When PdCo11 in Pmm2 (at 10 gigapascals) is calculated with DFT-PBEsol, the net spin moment is 1.47 Bohr magnetons per atom.
We ran DFT-PBEsol on Co3GeSnS2 in R-3m (under biaxial strain of -1.5% in the (0001) plane) and found that its net spin moment is 0.00 Bohr magnetons per atom.
We ran DFT-HSE06 on HfMoTi2O8 in Cmmm and found that its net spin moment is 0.17 Bohr magnetons per atom.
We ran DFT-PBE on MnCoF4 in Cmmm (+1.6% strain applied along the [100] axis) and found that its net spin moment is 0.33 Bohr magnetons per atom.
We ran DFT-PBEsol on NaLiMn4S8 in F-43m (-0.5% biaxial strain in the (110) plane) and found that its net spin moment is 0.71 Bohr magnetons per atom.
When MnIr2NiAl4 in Cmmm (on the lattice of MnCo2NiAl4) is calculated with RPBE, the net spin moment is 0.12 Bohr magnetons per atom.
In the lab, Co (Fm-3m) shows a net moment of 1.75 μB/atom (extrapolated to 0 K, by extrapolation from cubic alloys). When Co (cobalt) in Fm-3m is calculated with LDA (VWN), the net spin moment is 1.59 Bohr magnetons per atom.
We ran LDA+U on Ba2FeNbO6 (barium iron niobate) in P4/mmm (under biaxial strain of +3% in the (001) plane) (remark: not the ground state) and found that its net spin moment is 0.50 Bohr magnetons per atom.
We ran DFT (LDA) on Mn2NiCd in P4/mmm (keeping the Mn2NiAg lattice) and found that its net spin moment is 1.78 Bohr magnetons per atom.
We ran revTPSS on Cu2Cr2PAs in P4mm (+5.4% [110]/[001] shear strain) and found that its net spin moment is 0.02 Bohr magnetons per atom.
When La2CoO4 in I4/mmm is calculated with DFT (LDA), the net spin moment is 0.22 Bohr magnetons per atom.
When BaMnF5 in P2_12_12_1 is calculated with DFT-r2SCAN, the net spin moment is 0.57 Bohr magnetons per atom.